Crystal; Space group; System; experiment; Theory; Remark; Atomic volume [Å³/atom]
CaSrNaKI₆; R3, #146; +1% uniaxial strain parallel to [112̄0]; -; SevenNet-l3i5 (machine-learned potential); -; 45.2
Al₄Pd₂CaSrSi₂; C2, #5; (100) biaxial strain, ε = -2.4%; -; PET-OMat-S (machine-learned potential); -; 18.8
Ga₄FeMn₃Co₈; Pm3̄m, #221; -; -; r²SCAN; -; 11.6
MgTlSbBr₆; P312, #149; -; -; PET-OMAD-S (machine-learned potential); -; 33.9
Pt₂HfNbSe₈; C2/m, #12; -; -; r2SCAN+rVV10; -; 22.7
Cu₇Co; Fm3̄m, #225; -; -; r²SCAN; "not the ground state; doubtful"; 11.6
Ni₂RuCo; Pmm2, #25; P4mm ordering; -; PBEsol; -; 11.1
TaTi2SiC4; P3m1; -; -; PET-OMat-S (machine-learned potential); -; 12.9
CdHgSSe; Cm, #8; -; -; HSE06; -; 27.5
Ca2Pt2Zn; Immm; -; -; HSE06; -; 21.2
In₃Rh₂Ti₃; P6̄2m, #189; -; -; r2SCAN-L; -; 17.8
iron tetraboride (FeB₄); Pnnm, #58; +1% uniaxial strain parallel to [010]; unstrained FeB4 (Pnnm): volume 7.28 Å³/atom (diffraction); r²SCAN; -; 7.2
magnesium metasilicate post-perovskite; Cmcm, #63; at a pressure of 4.5 GPa; MgSiO3 (Pbca) at ambient pressure: volume 10.39 Å³/atom (diffraction); r²SCAN; -; 8.0
CsMnC3N3; Fm-3m; -1.5% uniaxial strain along [111]; -; PET-OMat-S (machine-learned potential); -; 16.1
wurtzite-derived Zn₂PN₃; -; -2.4% uniaxial strain parallel to [100]; -; r²SCAN; -; 10.3
CdBeO₂; I4̄2d, #122; -; -; r²SCAN; -; 10.4
Ta₂Hf₃Se₉Te; P3m1, #156; -; -; r2SCAN+rVV10; -; 24.5
ordered Sn₀.₂Si₀.₈; Imm2, #44; -; -; CHGNet 0.3.0 (machine-learned potential); -; 23.2
Pt₄NbSe₁₀; C2/m, #12; -; -; rev-vdW-DF2; -; 21.6
NiRu₃W₂; Cm, #8; -; -; HSE06; -; 13.8
Ni₄Hf₃; I4/mmm, #139; -; -; r²SCAN; -; 15.1
Hg₄BeSe₅; I4̄, #82; (100) biaxial strain, ε = -1.6%; -; SOGGA; -; 25.3
CaCuAsF; P4/nmm; -; -; PET-OMat-S (machine-learned potential); -; 16.7
Mo₉TiHf₂; Immm, #71; -; -; SevenNet-l3i5 (machine-learned potential); -; 16.6